First-principles data

[MS2] BaHfGe2Cl (Cc), Sn substituting for Ge (4-fold site), 25% Sn: density of states within about 0.4 eV of the Fermi level = 0.416 states/eV per atom
[PBEsol+D3] Cd6S5Se (P3m1), silver-for-cadmium substitution (site 3 of 6), 4.17% Ag (remark: doubtful: the moment doesn't fit the electron count, so bands are partly filled on this k-mesh): calculated widest gap near the Fermi level = 0.853 eV, calculated gap between filled and empty levels = 0.000 eV
[MACE-MPA-0 (machine-learned potential)] HfZrN2 (P4/nmm), neutral Zr-on-Hf antisite, 32-atom cell, from the pure elements: formation energy = 0.11 eV
[DFT (PBE)] SnSi2 (Cm), antimony-for-tin substitution (site 3 of 4), 1 in 12: calculated gap between filled and empty levels = 0.000 eV
[r2SCAN meta-GGA] ZnSnSb2 (I-42d), Te substituting for Sb, 1 in 16 (remark: doubtful): substitution energy = -0.06 eV
[DFT (PBEsol)] karrooite (MgTi2O5), (001) surface, 15.0 Å film: calculated band gap = 2.22 eV; vs experiment: bulk MgTi2O5 (Cmcm): band gap 3.6 eV (298 K)
[DFT (PBEsol)] Sc2InAlO6 (R3), titanium-for-scandium substitution (site 2 of 2), 1 in 8: net spin moment of the cell = 0.926 μB, largest spin moment on one atom = 0.618 μB
[DFT (PBEsol)] HfTiC2 (P4/mmm), (110) surface, 4.5 Å film: density of states within about 0.2 eV of the Fermi level = 0.131 states/eV per atom
[PET-OMat-S+D3(BJ) (machine-learned potential)] Sc3AlN4 (R-3m), mercury-for-aluminum substitution, 1 in 4: substitution energy = 6.92 eV
[r2SCAN+D3(BJ)] HfPtS2Se2 (Pm): formation energy = -1.02 eV/atom
[DFT (PBE)] WMoIn2As2 (100) (C2/m), 4.7 Å film (remark: doubtful: it includes the strain energy of another functional's geometry): surface energy = 0.59 J/m2
[PET-MAD-S 1.6 (machine-learned potential)] L12 Pd3Au (Pm-3m): volume = 15.6 Å³/atom
[DFT (PBE)] monoclinic CuF2 (P21/c), (001) surface, 7.0 Å film: work function = 7.24 eV
[r2SCAN+D3(BJ)] cubic BAs (F-43m), (110) surface, 20.4 Å film: ionization energy = 5.26 eV
[DFT (PBE)] FePtSi2 (P21), (001) surface, 4.7 Å film (remark: doubtful): electron affinity = 5.11 eV
[DFT (PBE)] EuY2Se4 (I-42d), neutral selenium vacancy, 28-atom cell, from the pure elements: formation energy = 3.61 eV
[PBE+D3(BJ)] BiSbSeTe2 (P2/m), sheet, 1 layer: electron affinity = 4.34 eV
[DFT (PBE)] In (0001) (R-3m), 22.7 Å film: surface energy = 0.29 J/m2; vs experiment: In (I4/mmm): mean surface energy 0.674 J/m² (high temperature, near melting point)
[DFT (PBE)] SrMgF4 (Cmc21), sodium-for-magnesium substitution, 1 in 4: net spin moment of the cell = 0.999 μB, largest spin moment on one atom = 0.143 μB
[PBE+D3] AlBNP (P3m1), neutral nitrogen vacancy, under -1% of biaxial strain in the (0001) plane (on the ordered crystal's own axes), 36-atom cell, from the pure elements (remark: doubtful: it includes the strain energy of another functional's geometry): formation energy = 4.76 eV
[DFT (PBE)] ScAlBr4Cl2 (P-1): mean distance from Br to its 2 nearest neighbours = 2.600 Å
[DFT (PBE)] akimotoite (MgSiO3) (R-3): volume = 9.1 Å³/atom; vs experiment: volume 8.75 Å³/atom (diffraction)
[PET-OMat-S+D3(BJ) (machine-learned potential)] CdZnAs2S6 (C2): formation energy = -0.30 eV/atom
[DFT (PBE)] Si2GeSn (P3m1), boron-for-silicon substitution (next to 1 Si and 3 Sn), 1 in 18: lattice constant a = 4.069 Å, lattice constant c = 6.752 Å, mean distance from the doped site to its 4 nearest neighbours = 2.231 Å, change in volume per atom = -2.728 %
[mBJ] corderoite (Hg3S2Cl2) (I213), Se substituting for Cl, 25% Se: calculated widest gap near the Fermi level = 1.607 eV, calculated gap between filled and empty levels = 0.000 eV; vs experiment: undoped Hg3S2Cl2 (I213): band gap 2.56 eV (indirect)
[r2SCAN meta-GGA] PrRu3C2 (P6/mmm): net magnetic moment = 0.35 μB/atom
[DFT-LDA] orthorhombic NiGe: density of states within about 0.2 eV of the Fermi level = 0.331 states/eV per atom
[DFT (PBEsol)] Mg3S2Se (P3m1), Au substituting for Mg (next to 3 S and 1 Se), 1 in 12 (remark: doubtful): calculated widest gap near the Fermi level = 1.960 eV
[PBE+D4] beta-Ga2O3 (100), 17.9 Å film: ionization energy = 7.02 eV
[DFT-LDA] A-type Y2O3: volume = 12.8 Å³/atom; vs experiment: Y2O3 (Ia-3): volume 15.07 Å³/atom (298 K, diffraction)
[DFT (PBE)] BaCu (10-10) (P63/mmc), 3.9 Å film: density of states within about 0.2 eV of the Fermi level = 0.926 states/eV per atom
[DFT (PBEsol)] Si4CGe3 (Amm2): lattice constant a = 3.711 Å, lattice constant b = 7.472 Å, lattice constant c = 10.54 Å